Within r2SCAN+rVV10, alpha-manganese sulfide is found to have an E_coh of 4.36 eV/atom. As measured, it has a cohesive energy of 185 kcal/mol (six-coordinate structure).

Within r2SCAN+D4, AlB2-type chromium diboride (P6/mmm) is found to have an enthalpy of formation of -0.39 eV/atom. In the lab, it shows a formation enthalpy of -130 kJ/mol (298 K).

Within RPBE, NaCl-type lanthanum monosulfide (remark: the same as its TO mode, since it is a metal in this method) is found to have a Γ-point LO phonon wavenumber of 241 cm⁻¹.

Within HSE06 with spin-orbit coupling, defect chalcopyrite mercury gallium selenide (structure from r2SCAN with the rVV10 vdW correction) is found to have a calculated direct band gap of 1.75 eV. In the lab, HgGa2Se4 (I-4) shows a smallest direct gap of 1.95 eV (thiogallate, 300 K, optical).

BeAlSiO5H (P2_1/c) was studied in LAK, where its volume equals 8.7 A^3/atom. As measured, it has a volume of 8.67 Å³/atom (diffraction).

Within rev-vdW-DF2, CuV2S4 (Fd-3m) (remark: in its own antiferromagnetic order) is found to have a magnetization M of 0.00 μB per atom.

nickel sulfate (Cmcm) was studied in AM05, where its volume equals 10.6 A^3/atom. Experimentally, it has a volume of 10.68 Å³/atom (diffraction).

Within optB88-vdW, cadmium telluromolybdate (P-42_1m) is found to have a volume of 14.3 A^3/atom. As measured, CdMoTeO6 (P-421m) has a volume of 14.07 Å³/atom (293 K, diffraction).

Within LAK, TiCu2Rb2S4 (P4_2/mcm) is found to have a unit cell dimension a of 5.657 Å and a lattice constant c of 13.377 Å. Experiment gives TiCu2Rb2S4 (P42/mcm) a = 5.605, c = 13.154 Å (153 K, X-ray diffraction).

InTlP2Se6 (P-1) (structure from r2SCAN with the rVV10 vdW correction) was studied in HISS, where its calculated direct band gap equals 2.60 eV.

orthorhombic tin selenide (Pnma) was studied in r2SCAN+rVV10, where its calculated direct band gap equals 1.13 eV. As measured, it has a smallest direct gap of 1.05 eV (orthorhombic layered Pmcn, 300 K, polarised white-light reflection/transmission).

Within HSEsol, PbVO3Cl (Pnma) is found to have a calculated electronic band gap of 3.25 eV. When it is measured, the band gap is 2.25 eV (powder, diffuse reflectance).

hexagonal tungsten carbide was studied in vdW-DF-cx, where its unit cell dimension a equals 2.904 Å and its lattice constant c equals 2.836 Å. In experiments on it, a = 2.905, c = 2.838 Å (powder, X-ray diffraction at 1 bar).

calcium zinc oxysulfide (P6_3mc) was studied in PBEsol, where its calculated electronic band gap equals 2.75 eV. As measured, it has an optical gap of 4.5 eV (the peak of the host exciton's band, not its onset, at 10 K, by luminescence excitation spectroscopy, on a powder).

Ba2YCu3O7 (Pmmm) was studied in PBE, where its B0 equals 110 GPa. Measurements on it find a bulk modulus of 106 GPa (powder, 0 K, ultrasonic pulse-echo).

Within r2SCAN+rVV10, Ba4Ru3O10 (Cmce) is found to have a polycrystalline shear modulus G of 51.7 GPa, a polycrystalline Young's modulus E of 135 GPa, an aggregate Poisson's ratio of 0.303, an elastic tensor component C11 of 193 GPa, an elastic tensor component C12 of 79.2 GPa and an elastic tensor component C13 of 72.6 GPa.

zinc-blende CdTe (F-43m) was studied in HSE06, where its TO phonon frequency at Γ equals 135 cm⁻¹. Experiment gives it a zone-centre TO phonon of 142 cm⁻¹ (zincblende, 77 K).

L10 platinum manganese was studied in LDA, where its enthalpy of formation equals -0.24 eV/atom.

alpha-magnesium antimonide was studied in r2SCAN, where its unit cell dimension a equals 4.560 Å and its lattice constant c equals 7.244 Å. Experimentally, it has a = 4.573, c = 7.229 Å (D5_2).

Within optB88-vdW, tetraberyllium boride (P4/nmm) is found to have a unit cell dimension a of 3.342 Å and a lattice constant c of 6.995 Å. Experiment gives Be4B (P4/nmm) a = 3.365, c = 7.05 Å (tetragonal).

Within r2SCAN, at 300 K with vibrations, fluorite ceria is found to have a volume of 13.6 A^3/atom. As measured, it has a volume of 13.18 Å³/atom (298 K, diffraction).

LaVI5O16 (P21/c) was studied in LAK, where its calculated direct band gap equals 1.93 eV.

Within r2SCANh, lutetium nickel borocarbide (I4/mmm) is found to have a volume of 10.3 A^3/atom.

Within PBE, CaCl2-type calcium bromide (Pnnm) is found to have a calculated direct band gap of 4.55 eV.